Calculated properties

AuScO2 in P63/mmc, (10-10) surface, 8.4 Å film
functional: MACE-MPA-0 (machine-learned potential)
surface energy γ: 0.8 J m⁻²

SnMoS4 in P-6m2, In substituting for Sn, 11.1% In
functional: PBE+D3(BJ)
lattice constant a: 3.366 Å
cell length c: 11.87 Å
average bond length at the dopant site (6 nearest neighbors): 2.580 Å
lattice volume change on a per-atom basis: -0.172 %

YCu(110) slab in Pm-3m, #221, 14.5 Å thick
functional: PW91
work function Φ: 2.7 eV

TiPS₃ in R-3, #148, two-dimensional crystal, 1-layer
functional: PBE+D3(BJ)
energy of cleavage: 0.4 J m⁻²

L12 AgPt₃(111) slab, 4.5 Å thick
functional: r2SCAN+rVV10
remark: doubtful: it includes the strain energy of another functional's geometry
surface energy γ: 1.7 J m⁻²

sudburyite (palladium antimonide)
functional: revPBE
remark: doubtful: it includes the strain energy of another functional's geometry
ΔEf: -0.3 eV per atom

LaYH₂O₄ in Pm, #6, neutral O vacancy (V(O)) (site 1 of 4), supercell size: 32 atoms, reference: pure elements
functional: revPBE
remark: doubtful: it includes the strain energy of another functional's geometry
formation enthalpy: 6.5 eV

Hf3C2N in I4/mmm
functional: PET-OMat-S (machine-learned potential)
remark: without LO-TO splitting
highest-frequency Γ mode without LO–TO splitting: 615 1/cm

cubic strontium stannate in Pm-3m, #221, neutral interstitial Li (Liᵢ), supercell size: 40 atoms, reference: pure elements
functional: PET-MAD-S 1.6 (machine-learned potential)
formation enthalpy: -0.3 eV

ordered Cd₀.₅Zn₀.₅O in Cm, #8, neutral O vacancy (V(O)) (site 4 of 6), 36-atom supercell
functional: GGA-PBE
mean outward relaxation of the nearest neighbours around the defect: -0.054 Å
maximum atomic displacement in the host lattice: 0.397 Å

α-gallium(III) nitride(10-10) slab, 11.0 Å thick
functional: vdW-DF-cx
IP: 5.7 eV
experiment: GaN (P63mc): ionisation energy = 7.5 eV (p-type; sum of electron affinity and band gap)

Mg3VN3 in Cmcm, C substituting for N (5-fold site), 1 in 12
functional: GGA-PBEsol
lattice constant a: 7.702 Å
lattice parameter b: 9.886 Å
cell length c: 4.403 Å
average distance from the dopant site to its nearest neighbor: 1.809 Å
lattice volume change on a per-atom basis: 1.497 %

CuZnAsBr in R3m, #160
functional: r²SCAN
electronic density of states near the Fermi level (within about 0.2 eV): 0.235 states/eV per atom
⟨vF⟩: 7.048 10⁵ m/s

MgO (magnesia), (0001) surface slab, thickness ≈ 11 Å, Zn substituted for the outermost Mg
functional: MS2
IP: 5.9 eV

Zn₂PBr, Se atom occupying a P lattice site (Se(P)) in a sheet, x_Se = 25%
functional: GGA-PBEsol
remark: doubtful
work function Φ: 2.9 eV

γ-CuTi-type ZrAg
functional: EAM (force field)
remark: doubtful: it relaxed to a cell whose proportions differ from the given one's by over 8%
mean atomic volume: 20 Å³ per atom
experiment: volume = 19.85 Å³/atom (diffraction)

WS2 in P63/mmc, sheet, 1 layer
functional: r²SCAN
CBM depth below vacuum: 3.8 eV
experiment: WS2 (R3m): electron affinity = 3.62 eV (film, 1 layer, inverse photoemission with UPS)

YAlInN₃(11-20) slab in P3m1, #156, 4.8 Å thick
functional: GGA-PBEsol
CBM depth below vacuum: 3.7 eV

NaAgBi₂Cl₈, two-dimensional crystal
functional: GGA-PBE
CBM depth below vacuum: 4.6 eV

YTi₂S₄I(101) slab in P4/mmm, #123, 12.4 Å thick
functional: GGA-PBEsol
electronic density of states near the Fermi level (within about 0.2 eV): 0.468 states/eV per atom

InGaNAs(11-20) slab in P3m1, #156, 7.1 Å thick
functional: GGA-PBE
remark: doubtful: it includes the strain energy of another functional's geometry
surface energy γ: -0.3 J m⁻²

BCT-zinc(II) oxide, P atom occupying an O lattice site (P(O)), (001)-oriented, in-plane biaxial strain of +3%, 1 of 16 sites doped
functional: r2SCAN+rVV10
total spin magnetic moment of the cell: 1 μ_B
maximum atom-resolved spin moment: 0.229 μ_B

Ga₃AsSb₂ in P3m1, #156, neutral As on the Sb site (As(Sb)) (site 1 of 2), +3% equibiaxial strain in (0001) ∥ cubic {111}, supercell size: 24 atoms
functional: GGA-PBE
remark: doubtful
electronic density of states near the Fermi level (within about 0.4 eV): 0.045 states/eV per atom

BiSbS₃ in R3m, #160, two-dimensional crystal, 3 ML
functional: PBE+D3
remark: doubtful
CBM depth below vacuum: 5.2 eV